Crystal & Symmetry & Theory & Result & experimental value \\
\hline
Ir2Ni2Ca3SrO12 & Pnn2, #34 & HSE & theoretical energy band gap 1.77 eV & - \\
Zn3Fe3Ge4 & Im-3m, #229 & r²SCAN & ρ_calc 6.99 g/cc; signed distance to the hull of all other phases (positive above) 280 meV atom⁻¹; cohesion energy 3.14 eV per atom; DOS at EF 0.49 per eV per atom & - \\
orthorhombic antimony selenide & - & r²SCAN+rVV10 & magnetic moment per atom 0.00 μB per atom & - \\
GdBiO3 & Cc & HSE & theoretical energy band gap 2.78 eV & GdBiO3 (fluorite-type cubic, Fm-3m): band gap = 2.25 eV (powder, UV-Vis diffuse reflectance) \\